First-principles data

Zr<sub>3</sub>Si<sub>3</sub>N<sub>8</sub> in No. 6 / SCAN (remark: doubtful: it includes the strain energy of another functional's geometry) / formation energy per atom: -1.33 eV atom⁻¹
NaYAgIn, film with its surfaces parallel to the (110) planes, slab thickness of about 8 Å / GGA-PBEsol / density of electronic states g(E) within roughly 0.2 eV on either side of the Fermi level: 0.750 states/eV per atom
ScInSi<sub>2</sub>O<sub>7</sub> in No. 5, N<sub>O</sub> defect (site 3 of 4), 14.3% N substitution / vdW-DF / total spin magnetic moment of the cell: 1 μB / highest spin magnetic moment among all atomic sites: 0.756 μB
Ga12SbTe8Se3 in P3, far pair / r2SCAN+D3(BJ) / d<sub>min</sub>(Sb–Sb): 6.334 Å
Co4SiGe in P21/m / GGA-PBEsol / shortest interatomic distance: 2.274 Å
Ti4Fe5CoGa2 in Amm2 / r²SCAN (remark: doubtful: it includes the strain energy of another functional's geometry) / mixing energy relative to Ti<sub>2</sub>Fe<sub>3</sub>Ga and Ti<sub>2</sub>Co<sub>3</sub>Ga in the P63/mmc structure: -24.95 meV atom⁻¹
NbVN2 in P-6m2, (11-20) surface, 8.6 Å film / GGA-PBEsol / density of electronic states g(E) within roughly 0.2 eV on either side of the Fermi level: 0.569 states/eV per atom
YNbO<sub>4</sub> in No. 13 / GGA-PBE / conduction-band effective mass: 1.85 m_0
KSbS<sub>2</sub> in No. 15, (0 0 1) facet, slab thickness = 8.8 Å / r²SCAN / theoretical bandgap: 1.61 eV; vs measured: bulk KSbS2 (C2/c): band gap 1.67 eV (polycrystal, 300 K, database entry flagged as not calculated)
HfZr<sub>2</sub>Se<sub>6</sub> in No. 162 / r2SCAN+rVV10 / theoretical bandgap: 0.37 eV
WS2 in P63/mmc / MACE-MPA-0+D3(BJ) (machine-learned potential) / formation energy per atom: -0.96 eV atom⁻¹; vs measured: formation enthalpy -259.41 kJ/mol, or -0.89619 eV/atom (298 K)
Au2Pb in I41/amd, neutral Pb vacancy, under -0.8% of biaxial strain in the (001) plane, 24-atom cell / GGA-PBEsol / mean radial displacement of the defect's first coordination shell (positive outward): -0.066 Å / maximum host-atom displacement: 0.380 Å